Computed values

- PtPdSi in P3m1: MACE-MPA-0 (machine-learned potential) mean atomic volume 15.4 Å3/atom
- fluoroperovskite cesium calcium fluoride: PBE mean atomic volume 19.1 Å3/atom
- monoclinic TaW2CuAl7 in Cm: PBEsol mean atomic volume 14.9 Å3/atom
- skutterudite YOs4P12: PBEsol mean atomic volume 15.3 Å3/atom
- L12 PtFe3 in Pm-3m: rVV10 mean atomic volume 13.3 Å3/atom [experiment: volume = 12.97 Å³/atom (diffraction)]
- Si2CGe in Cm, -2.4% biaxial strain in the (010) plane: PET-OMat-S (machine-learned potential) mean atomic volume 14.7 Å3/atom
- rhombohedral InAlNSb in R3m, -1.5% uniaxial strain along [1-100]: PBE mean atomic volume 22.2 Å3/atom
- monoclinic TaNbNi2Al4 in Cm, at 10 GPa: PBEsol mean atomic volume 13.6 Å3/atom